According to DFT-PBEsol, L12 Pd₃Pt has a volume of 14.6 Å³ per atom.
According to DFT-PBEsol, Ni5 Pd1 (#10) has a volume of 11.2 Å³ per atom.
At the DFT-PBEsol level, Ca1 O2 Zn1 (#65) shows a volume of 15.0 Å³ per atom.
When GaP (F-43m) is measured, the volume is 20.24 Å³/atom (diffraction). According to DFT-PBE, zinc-blende GaP (F-43m) has a volume of 21.3 Å³ per atom.
As measured, Ga2O3 (C2/m) has a volume of 10.44 Å³/atom (273 K, diffraction). According to SevenNet-0+D3(BJ) (machine-learned potential), α-Ga2O3 (R-3c) has a volume of 9.9 Å³ per atom.
At the MACE-MPA-0+D3(BJ) (machine-learned potential) level, Al3 As4 B4 Ga1 N4 (#187) (remark: doubtful: it relaxed to a cell whose proportions differ from the given one's by over 8%) shows a volume of 13.8 Å³ per atom.
According to DFT-PBE, EuAl4 (I4/mmm) has a volume of 21.1 Å³ per atom.
According to PET-MAD-S 1.6+D3(BJ) (machine-learned potential), Cd1 Cl1 Hg1 P1 (#160) has a volume of 27.3 Å³ per atom.
According to DFT-PBE, Al1 Mn2 Sb1 (#4) has a volume of 15.2 Å³ per atom.
According to DFT-PBEsol, Pb2 Se1 Sn2 Te3 (#139) has a volume of 31.2 Å³ per atom.
In the lab, Fe3Pd (Pm-3m) shows a volume of 13.91 Å³/atom (diffraction). At the MEAM (force field) level, L12 Fe3Pd (Pm-3m) shows a volume of 12.7 Å³ per atom.
In experiments on InN (P63mc), the volume is 15.39 Å³/atom (diffraction). According to PET-MAD-S 1.6 (machine-learned potential), rock-salt InN (Fm-3m) has a volume of 12.6 Å³ per atom.